LiGdSe2 (R-3m) was studied in PET-OMat-S+D3(BJ) (machine-learned potential), where its volume per atom equals 22.5 Å^3/atom.

Mg3TeSe2 (Cmc21) was studied in MACE-MPA-0 (machine-learned potential), where its volume per atom equals 29.3 Å^3/atom.

Within MACE-MPA-0+D3(BJ) (machine-learned potential), In3GaAs3P (Amm2) is found to have a volume per atom of 26.6 Å^3/atom.

Within SevenNet-l3i5+D3(BJ) (machine-learned potential), GaAl4As5 (I-4) is found to have a volume per atom of 22.9 Å^3/atom.

Within PBE, ordered Li2Se0.75S0.25 (Pm-3m) is found to have a volume per atom of 17.5 Å^3/atom.

Within PBEsol, ordered W0.5Mo0.5Si2 (Cmme) is found to have a volume per atom of 13.3 Å^3/atom.

Within LDA, 1T-PtSe2 (P-3m1) is found to have a volume per atom of 19.1 Å^3/atom. In the lab, it shows a volume of 20.18 Å³/atom (diffraction).

Within PBE, Mg2GeSiN4 (Pc) is found to have a volume per atom of 11.4 Å^3/atom.

Within PBE, InGa2P2As (Imm2) is found to have a volume per atom of 23.5 Å^3/atom.

GeSi2 (Imma) was studied in PBEsol, where its volume per atom equals 20.8 Å^3/atom.

Sn3PbSe4 (Pm-3m) was studied in MACE-MPA-0 (machine-learned potential), where its volume per atom equals 28.3 Å^3/atom.

Li6VBr4Cl4 (I4/mmm) was studied in r²SCAN, where its volume per atom equals 19.8 Å^3/atom.

Within PBE, TaPbSe2 (P-6m2) is found to have a volume per atom of 24.9 Å^3/atom. In the lab, it shows a volume of 23.96 Å³/atom (diffraction).

ZrBeSi (P63/mmc) was studied in PBE, where its volume per atom equals 14.6 Å^3/atom.

Ti2NbCN2 (Immm) was studied in SevenNet-0 (machine-learned potential), where its volume per atom equals 10.3 Å^3/atom.

ordered Hf0.75Zr0.25N (Pm-3m) was studied in PBE, where its volume per atom equals 11.8 Å^3/atom.